crystal	space group	case	theory	remark	result	lab value
Mg2LaTe3F	P-6m2, No. 187	+1.6% biaxial strain in the (0001) plane	DFT-PBEsol	-	relative change in the (0001) interplanar spacing -1.058 %	-
CuZn	Pm-3m, No. 221	on the lattice of AuZn	DFT-r2SCAN	-	density of states within about 0.2 eV of the Fermi energy 0.271 states/eV per atom; mean carrier speed at the Fermi energy 13.61 10⁵ m/s	-
GeSi2O6	C2, No. 5	-	rigid-ion Morse (force field)	-	average volume per atom 13.7 A^3/atom	-
ordered In0.5Al0.5P0.5Sb0.5	P3m1, No. 156	+0.75% biaxial strain in the (11-20) plane	PET-OMAD-S (machine-learned potential)	-	total energy per atom referenced to zero strain 0.957 meV atom⁻¹; mean biaxial stress (tension positive) 0.774 GPa	-
PbCdS2	P3m1, No. 156	-	rSCAN	-	calculated band gap 1.44 eV	-
Fe2CoPd	P-6m2, No. 187	-	EAM (force field)	-	G_H 43.90 GPa; VRH Young's modulus 120.3 GPa; C11 221.9 GPa; C12 152.1 GPa; C13 99.06 GPa; C33 250.1 GPa	-
Ga3AlP2Sb2	Pmm2	-	SevenNet-0 (machine-learned potential)	-	average volume per atom 24.8 A^3/atom	-
BeMg	P-6m2, No. 187	at 8 GPa	DFT-PBE	doubtful	mean carrier speed at the Fermi energy 8.715 10⁵ m/s	-
CuAu-ordered AlGaAs2	P-4m2	+1.5% biaxial strain in the (110) plane	DFT-PBE	doubtful	static dielectric constant 15.0	-
Si6Ge5C	Cm, No. 8	-	SevenNet-0 (machine-learned potential)	-	average volume per atom 19.5 A^3/atom	-
cubic perovskite PbSnO3	-	-	revTPSS	doubtful: it includes the strain energy of another functional's geometry	E_form -1.41 eV atom⁻¹	-
PdNiAg2	Pmmm	spins alternating (001) planes	DFT-PBE	-	average volume per atom 15.4 A^3/atom	-
ordered PbZr0.5Ti0.5O3	Pmm2, No. 25	-2.25% biaxial strain in the (100) plane	DFT-PBE	-	lattice parameter a 4.139 angstrom; b 5.646 angstrom; c 5.809 angstrom; density 7.945 g/cc; ⟨d_NN⟩ 2.059 angstrom; shortest bond length from Pb to its first coordination sphere 2.380 angstrom	-
FeNi	R-3m, No. 166	-	DFT-PBE	-	net magnetic moment μ 1.61 Bohr magnetons per atom	Fe0.5Ni0.5 (alloy, Fm-3m): saturation moment per atom 1.65 μB (magnetisation)
Na2FeO4	Cmcm	-	PET-OMat-S (machine-learned potential)	-	minimum optical phonon frequency ω_min at the Γ point (imaginary modes negative) 45.37 cm^-1	-
Se5Te	C2, No. 5	-	PBE+rVV10L	-	conduction-band effective mass 0.08 m_e	-
B1 YBi	-	-	DFT (LDA)	-	density of states within about 0.2 eV of the Fermi energy 0.146 states/eV per atom	-
2H-CuInO2	P63/mmc	-	SevenNet-0 (machine-learned potential)	-	bulk modulus 127 GPa	-
ScNbO4	P2_1/c, No. 14	-	MACE-MPA-0 (machine-learned potential)	-	E_form -3.04 eV atom⁻¹	-
CsZn2Al2	I4/mmm	-	DFT (LDA)	-	density of states within about 0.2 eV of the Fermi energy 0.607 states/eV per atom	-
Ga-II	I-43d, No. 220	-	DFT-PBEsol	-	calculated band gap 0.00 eV	Ga (Cmce): band gap 0 eV (a metal, no gap)
SrCaAl2O6	P4/mmm	-1.5% uniaxial strain along [001]	DFT-PBEsol	-	density of states within about 0.2 eV of the Fermi energy 0.637 states/eV per atom	-
In3PAs2	Cmc2_1, No. 36	-	DFT-r2SCAN	-	average volume per atom 27.5 A^3/atom	-
MnF2	-	2D slab	PBEsol+U	-	E_vac − E_VBM 7.03 eV	-
Al2InN3	P-3m1, No. 164	-	DFT-PBEsol	-	density 6.011 g/cc; ⟨d_NN⟩ 2.096 angstrom; lattice parameter a 3.003 angstrom; c 7.454 angstrom; mean bond length between the Al site and its 6 nearest neighbours 2.071 angstrom	-
HfZrCN	P4/mmm, No. 123	-	PET-OMAD-S (machine-learned potential)	-	C44 127.5 GPa; Hill-averaged Poisson ratio 0.226; longitudinal sound speed in the polycrystalline material 6.622 km s⁻¹; transverse wave speed c_T in a polycrystalline solid 3.939 km s⁻¹; elastic Debye temperature θ_D 567.0 K	-
CdCrO2	P4/mmm, No. 123	-	rev-vdW-DF2	not the ground state	density 6.719 g/cc; ⟨d_NN⟩ 2.088 angstrom; lattice parameter a 3.889 angstrom; c 3.210 angstrom; mean bond length between the Cr site and its 4 nearest neighbours 1.944 angstrom	-
MgSiNSb	P3m1	+2% uniaxial strain along [0001], other dimensions held	revPBE	-	total energy per atom referenced to zero strain 2.330 meV atom⁻¹; applied uniaxial stress (σ > 0 for tension) 1.707 GPa	-
ordered In0.5Al0.5As0.5Sb0.5	R3m, No. 160	-	DFT-PBE	-	average volume per atom 29.5 A^3/atom	-
Ru2P	Pnma, No. 62	-0.5% biaxial strain in the (001) plane	AM05	-	density of states within about 0.4 eV of the Fermi energy 0.883 states/eV per atom	-
ordered Nb0.5Ta0.5TiSi2	Pmmm, No. 47	-	PET-OMAD-S (machine-learned potential)	-	G_H 58.59 GPa; VRH Young's modulus 155.5 GPa; Hill-averaged Poisson ratio 0.327; longitudinal sound speed in the polycrystalline material 5.823 km s⁻¹; transverse wave speed c_T in a polycrystalline solid 2.950 km s⁻¹; elastic Debye temperature θ_D 400.4 K	-
Pd2SeS3	Pc	+1.6% biaxial strain in the (001) plane, other dimensions held	rev-vdW-DF2	-	calculated band gap 0.00 eV	-